{"compound": "AlNiZn", "space_group": "Imma, #74", "system": "at 3 gigapascals", "method": "PET-OMat-S (machine-learned potential)", "volume [Å³/atom]": 13.1}
{"compound": "CaMg2Bi2", "space_group": "P-3m1, #164", "system": "(0001) in-plane biaxial strain of -0.5%", "method": "PET-OMAD-S (machine-learned potential)", "volume [Å³/atom]": 29.2, "lab value": "unstrained CaMg2Bi2 (P-3m1): volume 29.57 Å³/atom (173 K, diffraction)"}
{"compound": "InBN2", "space_group": "P-6m2, #187", "method": "vdW-DF-cx", "volume [Å³/atom]": 14.8}
{"compound": "KLiVF6", "space_group": "F-43m, #216", "method": "GGA-PBEsol", "volume [Å³/atom]": 13.3}
{"compound": "SbNiS3", "space_group": "C2/m, #12", "system": "at 4.5 gigapascals", "method": "rVV10", "volume [Å³/atom]": 19.0}
{"compound": "WMoSSe3", "space_group": "P3m1, #156", "method": "PBE+D3(BJ)", "volume [Å³/atom]": 19.2}
{"compound": "Pb2NiN2", "space_group": "I4/mmm, #139", "method": "GGA-PBEsol", "volume [Å³/atom]": 16.7}
{"compound": "Sb2Se2Te", "space_group": "R-3m", "method": "PBE+D3(BJ)", "volume [Å³/atom]": 27.9, "lab value": "Sb2Se2Te (R3m): volume 28.79 Å³/atom (diffraction)"}
{"compound": "Ga3P2As", "space_group": "Imm2, #44", "system": "-2.4% uniaxial deformation along [001]", "method": "r²SCAN", "volume [Å³/atom]": 21.1}
{"compound": "ordered Si0.5Ge0.25Sn0.25", "space_group": "P3m1, #156", "method": "GGA-PBEsol", "volume [Å³/atom]": 23.9}
{"compound": "face-centered cubic lanthanum", "method": "PET-MAD-S 1.6 (machine-learned potential)", "volume [Å³/atom]": 36.2, "lab value": "volume 37.30 Å³/atom (diffraction)"}
{"compound": "InGa7PAs7", "space_group": "Cm, #8", "system": "(001) in-plane biaxial strain of +1%", "method": "MACE-MPA-0+D3(BJ) (machine-learned potential)", "volume [Å³/atom]": 23.6}
{"compound": "half-Heusler YNiBi", "space_group": "F-43m", "method": "SevenNet-l3i5 (machine-learned potential)", "volume [Å³/atom]": 22.8}
{"compound": "Sr5Bi3", "space_group": "P63/mcm, #193", "system": "+1.5% uniaxial deformation along [1-100]", "method": "PET-OMAD-S (machine-learned potential)", "volume [Å³/atom]": 37.5}
{"compound": "TiHfCN", "space_group": "P4/mmm", "method": "r²SCAN", "volume [Å³/atom]": 11.1}
{"compound": "BaSr2Ru3O9", "space_group": "P4/mmm, #123", "method": "MACE-MPA-0 (machine-learned potential)", "volume [Å³/atom]": 12.9}
{"compound": "Ba2ZrTiO6", "space_group": "P4mm", "method": "PET-OMAD-S (machine-learned potential)", "volume [Å³/atom]": 13.7}
{"compound": "RuCoNi2Si8", "space_group": "P2/m, #10", "system": "(001) in-plane biaxial strain of -3%", "method": "r²SCAN", "volume [Å³/atom]": 12.9}
{"compound": "Mn2PBr", "space_group": "Cm", "system": "+1% uniaxial strain along [100]", "method": "PET-OMat-S (machine-learned potential)", "remark": "doubtful: it relaxed to a cell whose proportions differ from the given one's by over 8%", "volume [Å³/atom]": 18.0}
{"compound": "diamond (carbon)", "system": "(001) in-plane biaxial strain of +1%", "method": "GGA-PBE", "volume [Å³/atom]": 5.8, "lab value": "unstrained C (Fd-3m): volume 5.67 Å³/atom (303 K, diffraction)"}
{"compound": "In5Bi3", "space_group": "I4/mcm, #140", "system": "-1% uniaxial deformation along [110]", "method": "PET-OMAD-S (machine-learned potential)", "volume [Å³/atom]": 27.9}
{"compound": "ZrHfGeN", "space_group": "R3m, #160", "method": "PET-MAD-S 1.6 (machine-learned potential)", "volume [Å³/atom]": 15.6}
{"compound": "NiFe2", "space_group": "Fm-3m", "method": "PET-OMat-S (machine-learned potential)", "volume [Å³/atom]": 13.5}
{"compound": "Al3As2Sb", "space_group": "I-4m2, #119", "system": "(001) in-plane biaxial strain of +2%", "method": "PET-OMAD-S (machine-learned potential)", "volume [Å³/atom]": 25.3}